Calculated properties

- ordered TlGaS₁.₅Se₀.₅ [Pm]: DFT-PBE mean electron mass 0.38 m_e
- MgPbTe₄Zn₂ [P4̄m2]: SCAN (remark: doubtful: it includes the strain energy of another functional's geometry) energy of formation -0.47 eV/atom
- molybdenum diselenide, two-dimensional crystal, on the lattice of MoS2: DFT-PBEsol mean distance to the nearest neighbour 2.494 Å, height between the outermost atoms 3.426 Å, mean distance from the Se site to its 3 nearest neighbours 2.494 Å
- Ga2S2Te [I41md], +1.2% biaxial strain in the (001) plane: r²SCAN+D3(BJ) (remark: doubtful) hole mass (harmonic mean over directions) 1.787 m_e
- NbO₁₀SbTa₂ [Pmm2]: DFT-r2SCAN volume 12.4 Å³/atom
- Co₂MgS₂Sn₂ [C2/m]: DFT-PBE lattice constant a 9.417 Å, lattice constant b 5.676 Å, lattice constant c 5.604 Å, density 5.948 g/cm³, mean distance to the nearest neighbour 2.410 Å, β of the conventional cell 124.2 °
- GeN₄Si₂ [Imma]: DFT-PBE volume 9.0 Å³/atom
- AlHf₂N₃Ti₂ [P3̄m1], +0.75% biaxial strain in the (0001) plane: PET-MAD-S 1.6 (machine-learned potential) energy relative to the unstrained cell 1.604 meV/atom, mean in-plane stress, positive in tension 2.699 GPa
- cubic barium stannate: DFT-PBE shear modulus (Hill average) 86.92 GPa, Young's modulus (Hill average) 209.5 GPa, elastic constant C11 226.2 GPa, elastic constant C12 64.66 GPa, elastic constant C44 91.26 GPa; vs experimental value: shear modulus 99.9 GPa (polycrystal, 95% dense, ultrasonic pulse-echo), Young's modulus 244 GPa (cubic, ceramic)
- zinc silicon nitride [P3m1], +2.4% biaxial strain in the (0001) plane: DFT-PBE calculated band gap 0.40 eV
- BaO₆Ti₃ [P4/mmm]: DFT-PBEsol net moment 0.17 μB/atom
- N₅NbTi₄ [C2/m]: DFT (LDA) (remark: doubtful: it includes the strain energy of another functional's geometry) energy of formation -2.03 eV/atom
- rock-salt PbTe [Fm-3m], at 0.5 GPa: RPBE calculated smallest direct gap 0.890 eV; vs experimental value: PbTe (rocksalt, Fm-3m) at ambient pressure: smallest direct gap 0.32 eV (300 K, direct)
- ordered CdTe₀.₂₅S₀.₇₅ [P4̄3m], +0.8% uniaxial strain along [111]: DFT-PBEsol lattice constant a 6.004 Å, density 5.168 g/cm³, mean distance to the nearest neighbour 2.577 Å, shortest distance from S to its first shell of neighbours 2.551 Å, longest distance from S to its first shell of neighbours 2.556 Å, mean transverse strain -0.253 %
- CdO₆Pb₅, two-dimensional crystal, -0.5% uniaxial strain in its plane, at right angles to a shortest lattice vector: revPBE ionization energy 4.20 eV
- GeSi4C4Sn [P3m1], +0.8% biaxial strain in the (11-20) plane: SevenNet-0 (machine-learned potential) volume 13.5 Å³/atom
- GeO₆ReSr₂ [P3̄m1]: DFT-PBEsol (remark: not the ground state) density of states within about 0.2 eV of the Fermi level 0.242 states/eV per atom, spin polarisation near the Fermi level 42.82 %
- MnO₆RuY₂ [Fm3̄m]: DFT-PBE net moment 0.39 μB/atom
- BiGaMn₂O₅ [P6₃/mmc]: DFT-r2SCAN largest spin moment on one atom 4.500 μB
- NbO₆Pb₂Ti [P4/mmm]: DFT-PBEsol density of states within about 0.2 eV of the Fermi level 0.241 states/eV per atom
- FeMnPdPt [P4mm]: DFT-PBE (remark: not the ground state) calculated band gap 0.00 eV
- SiO2 [Pnma], at 8 GPa: non-SCC DFTB (tight binding) (remark: doubtful: it includes the strain energy of another functional's geometry) enthalpy relative to the Ibam structure -449.0 meV/atom
- Mg₃MnO₄ [C2/m], -1.5% uniaxial strain along [001]: rigid-ion Morse (force field) energy relative to the unstrained cell 1.655 meV/atom, uniaxial stress, positive in tension -3.591 GPa
- AgAu₇Ni₅Sb₃ [Amm2]: DFT-PBEsol density of states within about 0.4 eV of the Fermi level 0.649 states/eV per atom
- NbO₆Pb₂Sc [Amm2]: MACE-MPA-0 (machine-learned potential) energy of formation -2.41 eV/atom
- LiPd2Si [Fm-3m]: AM05 volume 12.6 Å³/atom
- SiGe [R3m], -3% biaxial strain in the (11-20) plane: MACE-MPA-0 (machine-learned potential) volume 20.9 Å³/atom
- Ni4GeSi3 [R3]: DFT-PBEsol density of states within about 0.2 eV of the Fermi level 0.337 states/eV per atom
- ordered K₀.₅Na₀.₅HS [Pm]: DFT-r2SCAN lowest optical phonon at the zone centre (negative if imaginary) 58.36 cm⁻¹, mean electronic relative permittivity 2.879, long-wavelength refractive index (mean over directions) 1.697
- ordered In₀.₅Ga₀.₅As₀.₅Sb₀.₅ [R3m], -1% biaxial strain in the (0001) plane: DFT-PBE density of states within about 0.2 eV of the Fermi level 0.124 states/eV per atom, energy relative to the unstrained cell 1.737 meV/atom, mean in-plane stress, positive in tension -0.899 GPa
- AsO₅W [Pnma]: SevenNet-l3i5 (machine-learned potential) lowest optical phonon at the zone centre (negative if imaginary) -477.1 cm⁻¹
- Cd₂Te₃Zn [Imm2]: PW91 mean electron mass 0.07 m_e